| Crystal | Space group | Case | Functional | Remark | Result | measured |
|---|---|---|---|---|---|---|
| NiGdAs | P6_3/mmc, No. 194 | - | GGA-PBEsol | - | transverse speed of sound in a polycrystal 2.453 km/s; elastic Debye temperature 311.3 K | - |
| CaPt3Al2 | P6/mmm | - | r2SCAN+rVV10 | - | volume 17.5 Å³ per atom | - |
| Ga5InNPAs4 | Pmm2, No. 25 | - | MACE-MPA-0 (machine-learned potential) | - | bulk modulus 72 GPa | - |
| Cu2TiMg | Fm-3m, No. 225 | - | GGA-PBEsol | - | elastic constant C44 86.12 GPa; Poisson's ratio (Hill average) 0.283; longitudinal speed of sound in a polycrystal 5.713 km/s; transverse speed of sound in a polycrystal 3.143 km/s; elastic Debye temperature 430.8 K | - |
| AlB2-type ScB2 | - | - | LDA+SOC | - | density of states within about 0.4 eV of the Fermi level 0.305 states/eV per atom | - |
| ilmenite-type TiNiO3 | - | -1% uniaxial deformation along [0001] | SevenNet-l3i5 (machine-learned potential) | not the ground state | volume 10.3 Å³ per atom | unstrained TiNiO3 (R-3): volume 10.08 Å³/atom (diffraction) |
| ZnAgCuGeS4 | I-4, No. 82 | - | HSE | - | lowest optical phonon at the zone centre (negative if imaginary) 61.36 cm⁻¹ | - |
| CuCaB | P-6m2, No. 187 | - | DFT-LDA | - | lowest optical phonon at the zone centre (negative if imaginary) 181.2 cm⁻¹ | - |
| Mg3Hf3NiPd5 | Cmm2 | - | r²SCAN | - | formation energy -0.63 eV per atom | - |
| Al5Rh2Ru3 | P2/m, No. 10 | - | r²SCAN | - | phonon-limited resistivity at 300 K 8.4 μΩ cm | - |
| Ga3InBNP4 | Cm, No. 8 | - | DFT-LDA | doubtful: it includes the strain energy of another functional's geometry | energy of mixing from Ga4BNP4 and In4BNP4 in the Cm structure 15.42 meV/atom | - |
| chalcopyrite ZnGeAs2 | - | - | GW (G0W0@r2SCAN) | - | computed band gap 1.11 eV | band gap 1.15 eV (chalcopyrite, 300 K) |
| cubic FeBaO3 | Pm-3m, No. 221 | biaxial ε∥ = -1.2%, (111) plane | HSE | - | density of states within about 0.2 eV of the Fermi level 0.088 states/eV per atom; spin polarisation near the Fermi level 100 %; largest spin moment on one atom 3.696 μB; energy relative to the unstrained cell 4.095 meV/atom; mean in-plane stress, positive in tension -4.539 GPa | - |
| Sn2SiGe2 | R3m, No. 160 | - | optB88-vdW | doubtful: it includes the strain energy of another functional's geometry | energy of mixing from Sn2Si3 and Sn2Ge3 in the R3m structure 5.262 meV/atom | - |
| Ru2LaBGe2 | P4/mmm, No. 123 | - | HSE | doubtful: the average over energy may be far from the value at the Fermi level itself, and can even change the other way | density of states within about 0.2 eV of the Fermi level 0.321 states/eV per atom | - |
| Ir2SeSF2 | Pm, No. 6 | - | optB88-vdW | - | computed band gap 0.97 eV | - |
| BiVNbTi | I4/mmm, No. 139 | biaxial ε∥ = +1%, (100) plane | HSE | - | density of states within about 0.2 eV of the Fermi level 0.452 states/eV per atom; energy relative to the unstrained cell 2.993 meV/atom; mean in-plane stress, positive in tension 2.455 GPa | - |
| AgTbTe2 | P-42_1m, No. 113 | at 1 GPa | GGA-PBEsol | - | lattice constant a 6.920 Å; lattice constant c 9.308 Å; density 7.779 g/cm³; mean distance to the nearest neighbour 2.879 Å; shortest distance from Ag to its first shell of neighbours 2.853 Å; longest distance from Ag to its first shell of neighbours 2.853 Å | - |
| cadmoselite (CdSe) | - | at 8 GPa | DFT-LDA | - | volume 24.4 Å³ per atom | CdSe (P63mc) at ambient pressure: volume 28.05 Å³/atom (diffraction) |
| Cu2BiLaO2Te2 | P4mm, No. 99 | - | r²SCAN | - | volume 20.1 Å³ per atom | - |
| CuV3N | Pm-3m, No. 221 | - | PBEsol+SOC | - | computed band gap 0.00 eV | - |
| Heusler Zn2YMg | - | - | DFT-LDA | - | computed band gap 0.00 eV | - |
| AgCo2Hf | P4/mmm, No. 123 | - | PET-OMat-S (machine-learned potential) | - | shear modulus (Hill average) 76.86 GPa; Young's modulus (Hill average) 198.5 GPa; elastic constant C11 231.6 GPa; elastic constant C12 100.8 GPa; elastic constant C13 134.2 GPa; elastic constant C33 229.9 GPa | - |
| RuTeF | P3m1, No. 156 | - | rVV10 | - | magnetic moment 0.33 μB per atom | - |
| TiZrSi2 | Pmc2_1, No. 26 | - | GGA-PBEsol | without LO-TO splitting | highest zone-center phonon 438 cm⁻¹ | - |
| KHBr2 | R-3m, No. 166 | - | r2SCAN+D3(BJ) | - | lowest optical phonon at the zone centre (negative if imaginary) 57.29 cm⁻¹; mean electronic relative permittivity 2.324; long-wavelength refractive index (mean over directions) 1.524; birefringence (extraordinary less ordinary index) 0.257 | - |
| Mg2Cd2Zn2Te5Se | Pm | - | GGA-PBEsol | - | bulk modulus 43 GPa | - |
| Cu4SrP2 | R-3m, No. 166 | - | MACE-MPA-0 (machine-learned potential) | - | lowest optical phonon at the zone centre (negative if imaginary) 80.22 cm⁻¹ | - |
| CrTa7 | Cmmm, No. 65 | - | r²SCAN | - | density of states within about 0.2 eV of the Fermi level 1.232 states/eV per atom | - |
| Zn3MgS3Te | P3m1, No. 156 | - | r²SCAN | - | density 4.093 g/cm³; mean distance to the nearest neighbour 2.392 Å; lattice constant a 3.995 Å; lattice constant c 13.04 Å; mean distance from the Mg site to its 4 nearest neighbours 2.442 Å | - |
| RhIrMnTa | Pmmm, No. 47 | - | HSEsol | doubtful: it relaxed to a cell whose proportions differ from the given one's by over 8% | magnetic moment 0.99 μB per atom | - |
| CsLiZnO2 | P3m1 | - | DFT-LDA | - | electron effective mass 0.28 electron masses | - |